Computed values

Ge3Cd3STe5 (space group Pmmm)
functional: DFT-PBE
volume per atom: 26.6 Å3/atom

beta-GaAlO3 (space group #12)
functional: MACE-MPA-0 (machine-learned potential)
volume per atom: 10.2 Å3/atom

trigonal Bi2SbTe3 (space group #156)
functional: PET-OMAD-S+D3(BJ) (machine-learned potential)
volume per atom: 30.8 Å3/atom

hexagonal Zn6GaSb (space group #187)
functional: PET-OMAD-S (machine-learned potential)
volume per atom: 17.1 Å3/atom

tetragonal CaAl2PbO6 (space group #123), at 1.5 GPa
functional: PET-OMat-S (machine-learned potential)
volume per atom: 10.8 Å3/atom

α-lithium gallium oxide
functional: DFT-r2SCAN
volume per atom: 8.8 Å3/atom
measured: LiGaO2 (Pna21): volume 10.75 Å³/atom (diffraction)

TaNbN2 (space group C2/m), at 1.5 GPa
functional: DFT-PBE
volume per atom: 10.8 Å3/atom

CdHgS2 (space group P3m1), P3m1 order with 17% unlike pairs
functional: RPBE
volume per atom: 27.7 Å3/atom

cubic ordered CaTe0.75Se0.25 (space group #221)
functional: SevenNet-l3i5 (machine-learned potential)
volume per atom: 31.2 Å3/atom

tetragonal ordered Hf0.25Zr0.75O2 (space group #111), (110) in-plane biaxial strain of -3%
functional: DFT-PBEsol
volume per atom: 10.7 Å3/atom

rhombohedral Ru2Cu3 (space group #166), (0001) in-plane biaxial strain of -1%
functional: CHGNet 0.3.0 (machine-learned potential)
volume per atom: 12.8 Å3/atom

NaLi3H8N4 (space group C2), at 4.5 GPa
functional: DFT-PBEsol
volume per atom: 7.5 Å3/atom

V (space group Im-3m)
functional: DFT-PBEsol
volume per atom: 13.0 Å3/atom
measured: volume 13.94 Å³/atom (diffraction)

monoclinic Ti2TaNbW4 (space group #10)
functional: DFT-PBEsol
volume per atom: 16.1 Å3/atom

monoclinic HfTa2NbC4 (space group #8), (001) in-plane biaxial strain of -0.75%
functional: PET-MAD-S 1.6 (machine-learned potential)
volume per atom: 11.3 Å3/atom

tetragonal CuAl (space group #123)
functional: SevenNet-0 (machine-learned potential)
remark: doubtful: it relaxed to a cell whose proportions differ from the given one's by over 8%
volume per atom: 13.4 Å3/atom
measured: CuAl (C2/m): volume 14.03 Å³/atom (diffraction)